Simulation summary

| formula | space group | case | theory | remark | net magnetic moment μ [μB per atom] | lab value |
|---|---|---|---|---|---|---|
| CrTiNbN3 | P3m1 | -2% biaxial strain in the (0001) plane | PBEsol | - | 0.37 | - |
| Cr4AlSnC2 | P-6m2 | (0001)-plane biaxial strain: +2.4%, cell clamped out of plane | PBEsol | - | 0.33 | - |
| CsMn2P2 | I4/mmm | -2.25% biaxial strain in the (110) plane | PBE | - | 0.73 | - |
| Cr2Te3 | P-31c | (0001) plane strained biaxially by +1% | PBEsol | - | 1.21 | unstrained Cr2Te3 (P-31c): net moment = 0.8 μB/atom (from magnetisation measurements) |
| Cr2NiO3 | P-3m1 | - | LDA | - | 0.00 | - |
| MnGaGe | P4/nmm | (100) plane strained biaxially by +1% | RPBE | - | 0.73 | unstrained MnGaGe (Cu2Sb type, P4/nmm): saturation moment per atom = 0.553 μB |
| RbFeCl3 | P63/mmc | +2% biaxial strain in the (0001) plane | r2SCAN | - | 0.80 | - |
| NaCoAlF6 | P321 | - | r2SCAN | - | 0.33 | - |
| FeCoPd | I4mm | - | LDA | - | 1.62 | - |
| FeNiF4 | Cmmm | - | optB88-vdW | - | 0.39 | - |
| hexagonal Gd2O3 | - | -4.5% uniaxial deformation along [1-100] | PBEsol | - | 2.80 | - |
| MnFe2 | P-3m1 | (10-10) plane strained biaxially by +0.75% | PBEsol | - | 1.74 | - |
| CoCu | P63/mmc | (0001) plane strained biaxially by +1% | PBEsol | - | 0.77 | - |
| BaFe2P2I2 | Immm | - | PBEsol+U | doubtful: the cells may differ in a second way, such as a distortion that only some of them made, so their differences needn't come from the stated change | 0.67 | - |
| Bi2RuFeO6 | Pmm2 | +1% biaxial strain in the (100) plane | LDA | doubtful | 0.33 | - |
| MnBr2 | - | nanosheet, biaxial in-plane strain ε = +1.5% | r2SCAN | - | 1.67 | - |
| Co2RuSi | Fm-3m | - | LAK | - | 1.37 | - |
| NdAuSn | P63mc | - | PBE | - | 1.18 | - |
| ScVNb2O8 | C222 | - | r2SCAN | - | 0.16 | - |
| W2MoReS8 | P-6m2 | - | PBE+D3(BJ) | - | 0.03 | - |
| CuMnO2 | P-1 | under an applied pressure of 4.5 GPa | PBE | - | 0.00 | - |
| RhCo3 | Cmmm | (010) plane strained biaxially by +1.6% | PBEsol | - | 1.44 | - |
| B2 MnNi | Pm-3m | +2.4% biaxial strain in the (110) plane, other dimensions held | PBEsol | not the ground state | 0.00 | - |
| BaCoNiF6 | Cc | - | r2SCAN | - | 0.11 | - |
| RuNi2Cu2 | C2/m | (100) plane strained biaxially by +3% | PBE | - | 0.42 | - |
| Ir4CoAl3 | P3m1 | - | PBE | - | 0.12 | - |
| rutile NiF2 | - | uniaxial strain ∥ [110]: +1.6%, transverse dimensions constant | PBEsol | - | 0.00 | - |
| BaFe2V2O9 | Cmc21 | - | PBE+U | - | 0.00 | - |
| Fe2Co4ZnSi | R-3m | - | PBEsol | - | 1.25 | - |
| NaNiO2 | Cmcm | spins ferromagnetic | r2SCAN | - | 0.25 | - |
| VWMo2S8 | P3m1 | lattice parameters set to NbWMo2S8 values | PBE | - | 0.07 | - |
| Ba2FeMoSe6 | I4/m | under an applied pressure of 6 GPa | r²SCAN+rVV10 | - | 0.41 | - |